Calculated properties

monoclinic Nb2CoNiSi4 [#6] was studied in hybrid DFT (HSE06), where its density of electronic states g(E) within roughly 0.2 eV on either side of the Fermi level equals 0.309 states/eV per atom.
Within DFT (r2SCAN), tetragonal Sr3Ga2Cu2O5Se2 [#139] is found to have a mean atomic volume of 15 Å^3/atom.
monoclinic Ag2HgSiS3Se [#8] was studied in hybrid DFT (HSE06) (remark: doubtful: it includes the strain energy of another functional's geometry), where its formation enthalpy equals -0.4 eV atom⁻¹.
Within DFT (r2SCAN), monoclinic CoPt3 [#12] (spins parallel) is found to have a mean atomic volume of 15 Å^3/atom. As measured, CoPt3 (Pm-3m) has a volume of 14.06 Å³/atom (diffraction).
Within PET-OMat-S (machine-learned potential), Lu3ZrAs4 [Cmmm] is found to have a formation enthalpy of -1.4 eV atom⁻¹.
PdNi3GeSi3 [R3] (-1% uniaxial strain along [11-20]) was studied in SevenNet-0 (machine-learned potential), where its mean atomic volume equals 13 Å^3/atom.
Within DFT (r2SCAN), monoclinic LaInTeSe [#6] is found to have an average electron effective mass of 0.53 mₑ.
Within PET-OMat-S (machine-learned potential), orthorhombic Zr2HgAl [#38] is found to have a Debye temperature from elastic constants of 301.9 K.
trigonal InGa3PSb3 [#156] was studied in DFT (r2SCAN), where its spectral reflectance at 589 nm equals 38.77 %, its index of refraction n for 589 nm light equals 4.194, its imaginary part of the refractive index at 589 nm equals 0.649, its index of refraction n for 193 nm light equals 0.989 and its imaginary part of the refractive index at 193 nm equals 2.385.
Within MACE-MPA-0 (machine-learned potential), hexagonal TaMo2 [#194] is found to have a shear modulus (VRH average) of 52.09 GPa, an isotropic Young's modulus in the Voigt–Reuss–Hill (VRH) scheme of 145.1 GPa, an elastic stiffness coefficient c11 of 310.5 GPa, an elastic stiffness coefficient c12 of 187.5 GPa, an elastic stiffness coefficient c13 of 180.2 GPa and an elastic stiffness coefficient c33 of 310.8 GPa.
Ca2MnI6 [P-31m] (at 0.5 GPa) was studied in CAM-B3LYP, where its computed bandgap energy equals 6.7 eV.
Within HSE06+D3, C4H5N3O5 [P-1] (-0.75% biaxial strain in the (001) plane) is found to have a length of lattice vector a of 6.149 Å, a cell length b of 6.862 Å, a c lattice constant of 8.348 Å, a ρ of 1.782 g/cm^3, an avg. NN distance rNN of 1.136 Å and a smallest first-neighbour distance of oxygen of 0.970 Å. When C4H5N3O5 (P-1) is measured, a = 6.302, b = 6.923, c = 8.233 Å (single crystal, 170 K, single-crystal X-ray diffraction, on the paper's own axes).